DFT results

According to PBEsol, Be3Fe in P4/mmm, tetragonal (+1.6% axial strain in the [110] direction) (remark: not the ground state) has a mean atomic volume of 8.3 A^3/atom.

According to HSE06, Ba2VS2Se2 in I4/mmm has a mean atomic volume of 26.2 A^3/atom.

At the rigid-ion Morse (force field) level, thortveitite-type Sc2Si2O7 (+0.5% axial strain in the [001] direction) shows a mean atomic volume of 11.7 A^3/atom. Measurements on unstrained Sc2Si2O7 (C2/m) find a volume of 11.47 Å³/atom (diffraction).

At the HSE06+D3 level, AlInO2Cl2 in Pmm2 shows a mean atomic volume of 17.4 A^3/atom.